At the r2SCAN level, tetragonal intermetallic La12ZnSn3 (P4/mmm) shows a volume of 31.8 Å³/atom.

At the r²SCAN+rVV10 level, trigonal rubidium sodium plutonium chloride (RbNaPuCl6) (P-31c) shows a volume of 32.4 Å³/atom.

At the r2SCAN level, tetragonal intermetallic Hf2FeGa (P4/mmm) shows a volume of 17.1 Å³/atom.

According to r²SCAN+rVV10, orthorhombic rubidium sodium thallium arsenide (Rb2NaTlAs2) (Ibam) has a volume of 31.3 Å³/atom.

According to r2SCAN, tetragonal ytterbium neptunium oxide (Yb2NpO6) (P4_2/mnm) has a volume of 14.1 Å³/atom.

According to r2SCAN, monoclinic Y6P2TeS3 (C2/m) has a volume of 23.1 Å³/atom.

Measurements on NbON (P21/c) find a volume of 10.65 Å³/atom (diffraction). At the r2SCAN level, β-niobium(V) oxynitride shows a volume of 10.7 Å³/atom.

At the r²SCAN+rVV10 level, monoclinic C10H10Cl2N2S2Zn (C2/c) shows a volume of 12.0 Å³/atom.